1. NaScGeBr3Cl3 (P1): LC-ωPBE calculated smallest direct gap 9.108 eV
2. CdCN2 (R-3m), -0.5% biaxial strain in the (0001) plane: GW (G0W0@HSE06) calculated smallest direct gap 4.285 eV
3. Hf4GeSn3 (P-43m): HSE06 calculated smallest direct gap 0.375 eV, hole mass (harmonic mean over directions) 0.358 m_e, elastic constant C11 52.30 GPa, elastic constant C12 56.78 GPa, elastic constant C44 1.74 GPa
4. AgNCO (P21/m), -1% (001) biaxial strain: HISS calculated smallest direct gap 5.354 eV
5. B1 CdS, -0.5% [110] uniaxial strain: GW (G0W0@r2SCAN) calculated smallest direct gap 2.751 eV; vs measured: unstrained CdS (hexagonal, P63mc): band gap = 2.53 eV
6. ordered In0.25Al0.75P (P-4m2), at p = 0.5 GPa: GW (G0W0@HSE06) calculated smallest direct gap 2.586 eV
7. Rb5AuO2Te (P4/mmm): WC calculated smallest direct gap 1.435 eV
8. Mg6CdO7 (R-3m): HSE06 calculated smallest direct gap 4.097 eV
9. YN (P63/mmc): revPBE0 calculated smallest direct gap 2.771 eV; vs measured: YN (Fm-3m): smallest direct gap = 1.45 eV (powder, optical absorption edge)
10. Al5As2Bi3 (R3m), on the lattice of Al5As2Sb3: GW (G0W0@HSE06) calculated smallest direct gap 0.885 eV
11. Hg2ZnSe3 (P3m1), at p = 4 GPa: HSEsol calculated smallest direct gap 0.450 eV
12. ordered LaOCl0.5I0.5 (P4mm): HSE12s calculated smallest direct gap 5.004 eV
13. WSSe (P-3m1): HSE06+D3(BJ) calculated smallest direct gap 2.113 eV; vs measured: WSSe (alloy, P63/mmc): optical gap = 1.77 eV (1 layer, micro-photoluminescence peak)
14. ordered BeS0.5Se0.5 (P-4m2), +1% (100) biaxial strain: HSE06 calculated smallest direct gap 3.646 eV
15. C2H3AgClN (P21/m), at 4.5 GPa: rVV10 calculated smallest direct gap 2.856 eV
16. trigonal AgC2N3 (P3121), +2% [1-100] uniaxial strain: PBEsol+D3(BJ) calculated smallest direct gap 3.213 eV